DFT results

With r²SCAN, we obtain for RhScGe (#62) a volume of 16.6 Å3/atom.

Calculations on TaYC2 (#166) with r²SCAN yield a volume of 13.2 Å3/atom.

With r²SCAN, we obtain for brookite TiO2 (Pbca) a volume of 10.7 Å3/atom. In the lab, TiO2 (Pbca) shows a volume of 10.72 Å³/atom (diffraction).

With r²SCAN, we obtain for ZrCa2O3 (#71) a volume of 12.8 Å3/atom.

Calculations on C6H8N4 (#14) with r²SCAN yield a volume of 9.7 Å3/atom.

Calculations on Au3Ca2 (#71) with r²SCAN yield a volume of 23.1 Å3/atom.

With r²SCAN+rVV10, we obtain for Ta2SrKO6 (#123) a volume of 12.8 Å3/atom.

With r²SCAN, we obtain for In2MgGeO6 (#146) a volume of 11.0 Å3/atom.

With r²SCAN+D4, we obtain for VTe2I2 (C2/m) a volume of 33.4 Å3/atom.

With r²SCAN, we obtain for In4Ir2Gd3 (#174) a volume of 22.9 Å3/atom.

With HSE, we obtain for LiAsO3 (#161) a volume of 8.4 Å3/atom. When LiAsO3 (R-3) is measured, the volume is 9.48 Å³/atom (diffraction).

Calculations on ordered In0.5GaAl0.5O3 (#33) with r²SCAN yield a volume of 10.8 Å3/atom.

Calculations on CaO with r²SCAN yield a volume of 13.8 Å3/atom. Experiment gives it a volume of 13.97 Å³/atom (293 K, diffraction).

Calculations on GaTcGe (#139) with r²SCAN yield a volume of 16.0 Å3/atom.

With r²SCAN+rVV10, we obtain for Li5BaAg2 (Immm) a volume of 23.7 Å3/atom.

With r²SCAN+U, we obtain for BaCuO4 (#2) a volume of 15.0 Å3/atom.

Calculations on Bi2Mg2Ca (#156) with r²SCAN yield a volume of 30.5 Å3/atom. In experiments on Bi2Mg2Ca (P-3m1), the volume is 29.57 Å³/atom (173 K, diffraction).

With HSE, we obtain for GaK3S3 (#14) a volume of 28.5 Å3/atom.

With r²SCAN, we obtain for ThSiTe (I4/mmm) a volume of 26.9 Å3/atom.

Calculations on Ta4InBi3O16 (#3) with r²SCANh yield a volume of 13.4 Å3/atom.

With r²SCAN+rVV10, we obtain for Zr3SnC (Cmcm) a volume of 18.9 Å3/atom.

With r²SCAN+rVV10, we obtain for AlNi2Gd2 (#71) a volume of 18.7 Å3/atom.

With r²SCAN, we obtain for NiFeZr2Sb2 (#160) a volume of 18.9 Å3/atom.

With r²SCAN, we obtain for W4B3 (#12) a volume of 11.5 Å3/atom.